Ag1 Se1 Tl1 in Pnma / r²SCAN+rVV10 / formation energy per atom: -0.30 eV per atom [experiment: formation enthalpy = -0.2567 eV/atom (298 K, EMF)]
In1 Na1 Te2 in I4/mcm / r²SCAN / formation energy per atom: -0.75 eV per atom